GaAg2Ba4 (space group R-3m, #166), Va_{Ga}⁰, 28 atoms per supercell
functional: r2SCAN+SOC
density of states within about 0.4 eV of the Fermi energy: 0.769 states/eV per atom

SnZnYb (space group P6_3mc, #186), (10-10)-oriented surface, 8.0-Å-thick slab
functional: SOGGA
remark: doubtful
density of states within about 0.2 eV of the Fermi energy: 0.636 states/eV per atom

Cd2GeAs4 (space group Pnma, #62), Li_{Cd}, 1-in-8 replacement
functional: HSE06
remark: doubtful
calculated gap between the highest occupied and lowest unoccupied levels: 0.000 eV

La8As4PSe3 (space group R-3m, #166), Y_{La} (next to 3 As and 3 Se), 1-in-16 replacement
functional: PET-OMAD-S (machine-learned potential)
ΔE_sub: -0.05 eV

Ga2ZnSr2 (space group C2/m, #12), (0 1 0)-oriented surface, 7.1-Å-thick slab
functional: HSE12
calculated energy gap: 0.00 eV

YMnC2 (space group P63/mmc), neutral C vacancy, 32-atom cell
functional: MVS
density of states within about 0.4 eV of the Fermi energy: 0.319 states/eV per atom
spin polarisation near the Fermi level: -2.18 %
maximum atom-resolved spin moment: 3.412 Bohr magnetons

Zn2YGe2 (space group Cmcm, #63)
functional: HSEsol
calculated energy gap: 0.00 eV

CdAuKSe2 (space group P-1, #2)
functional: HSE06
calculated largest energy gap near the Fermi level: 2.576 eV
calculated gap between the highest occupied and lowest unoccupied levels: 2.576 eV

FeRu3La2 (space group R-3m, #166), Ca_{La}, 1-in-8 replacement
functional: PET-OMat-S (machine-learned potential)
ΔE_sub: 0.70 eV

ScGe2TaO8 (space group I-4m2, #119), H_{i}⁰, 24 atoms per supercell
functional: r2SCAN
total magnetization of the cell: 1 Bohr magnetons

VMg2O3 (space group Immm, #71)
functional: PBEsol+DMFT
largest persistent d-electron local moment in the paramagnet: 2.907 Bohr magnetons
maximum short-time (τ = 0) d-shell moment: 2.983 Bohr magnetons

ordered W0.8Mo0.2S1.2Te0.8, freestanding sheet
functional: HSE06
remark: doubtful
EA: 3.41 eV

Zn2Cu2Mg3P4 (space group P-3m1, #164), Al_{Zn}, 1-in-8 replacement
functional: r2SCAN
density of states within about 0.4 eV of the Fermi energy: 0.124 states/eV per atom

ordered Cd0.2Hg0.2Zn0.6Te (space group R3m, #160)
functional: BEEF-vdW
reciprocal of the direction-averaged inverse hole effective mass: 0.124 m₀

W2TaTi (space group Imm2, #44), (0 1 0)-oriented surface, 9.0-Å-thick slab
functional: HSE06
remark: doubtful: it includes the strain energy of another functional's geometry
surface energy σ: 2.89 J/m2

Zn8Co4Hf (space group C2/m, #12), Va_{Zn}⁰ (14-fold site), 26-atom cell, chemical potentials of the pure elements
functional: PBEsol
defect formation enthalpy ΔHf: 1.37 eV

Zn3Pd2Ti (space group P4mm, #99), Va_{Ti}⁰, 24 atoms per supercell
functional: HSE12s
density of states within about 0.4 eV of the Fermi energy: 0.335 states/eV per atom
spin polarisation near the Fermi level: 2.41 %
total magnetization of the cell: 3.483 Bohr magnetons
maximum atom-resolved spin moment: 0.911 Bohr magnetons

Ni2RhRu (space group I-4m2, #119)
functional: HSE06
density of states within about 0.2 eV of the Fermi energy: 0.681 states/eV per atom
mean Fermi velocity ⟨vF⟩: 4.932 10⁵ m/s

AuLa2Ge (space group P2_1/m, #11), Au_{Ge}⁰, 32-atom cell, chemical potentials of the pure elements
functional: PBEsol
defect formation enthalpy ΔHf: 0.19 eV

SnInAg (space group F-43m, #216)
functional: r2SCAN
a: 6.671 Å
density: 7.637 g/cc
nearest-neighbor distance averaged over all atoms: 2.889 Å
average distance from Ag to its 8 nearest neighbors: 2.889 Å

Al4CdSb4S (space group R3m, #160), Te_{Sb} (site 3 of 4), 1-in-16 replacement
functional: r2SCAN
a: 4.360 Å
c-axis lattice parameter: 52.45 Å
average bond length at the dopant site (4 nearest neighbors): 2.743 Å
change in cell volume per atom: 0.163 %

RuBa3NaO6 (space group R-3c, #167), Cs_{Ba}, 1-in-12 replacement
functional: HSE06
remark: not the ground state; doubtful: it includes the strain energy of another functional's geometry
ΔE_sub: 4.99 eV

AuRhNb (space group I4mm, #107), Rh_{Au}⁰, 27-atom cell, chemical potentials of the pure elements
functional: PBEsol
defect formation enthalpy ΔHf: -0.13 eV

Ca4O3F2 (space group C2/m, #12)
functional: PBEsol
cell volume per atom: 15.0 Å3/atom

Sr2La6LiMg3 (space group I4mm)
functional: r2SCAN
density: 4.145 g/cc
nearest-neighbor distance averaged over all atoms: 3.507 Å
a: 5.656 Å
c-axis lattice parameter: 27.26 Å
average distance from Mg to its 13 nearest neighbors: 3.626 Å
average distance from Li to its 13 nearest neighbors: 3.628 Å

LaSeO3F (space group P-1, #2)
functional: LDA
reciprocal of the direction-averaged inverse hole effective mass: 2.278 m₀

MoVSb4 (space group Cm, #8), W_{Mo}, 1-in-6 replacement
functional: r2SCAN+SOC
density of states within about 0.4 eV of the Fermi energy: 0.479 states/eV per atom

Mo3VSeTe7 (space group P3m1), Bi substituting for Te (site 6 of 7), 1 in 21
functional: r2SCAN+rVV10
total magnetization of the cell: 4 Bohr magnetons
maximum atom-resolved spin moment: 1.525 Bohr magnetons

CuMgNaF6 (space group P312, #149), H_{i}⁰, 27 atoms per supercell
functional: HISS
calculated gap between the highest occupied and lowest unoccupied levels: 0.287 eV
total magnetization of the cell: 5 Bohr magnetons
maximum atom-resolved spin moment: 1.348 Bohr magnetons

PbSnSi4CGe5 (space group R3, #146)
functional: PET-OMat-S (machine-learned potential)
bulk elastic modulus: 65 GPa

ZrRb2Cl4Br2 (space group I4/m, #87), Ta_{Zr}, 1-in-4 replacement
functional: HSE06
calculated largest energy gap near the Fermi level: 2.536 eV
calculated gap between the highest occupied and lowest unoccupied levels: 1.576 eV
total magnetization of the cell: 1 Bohr magnetons
maximum atom-resolved spin moment: 0.738 Bohr magnetons
measured: undoped ZrRb2Cl4Br2 (alloy, Fm-3m): optical gap 3.78 eV (optical band gap)

Rh2Cr (space group Cmcm, #63), (0 1 0)-oriented surface, 20.5-Å-thick slab
functional: SevenNet-0 (machine-learned potential)
surface energy σ: 2.24 J/m2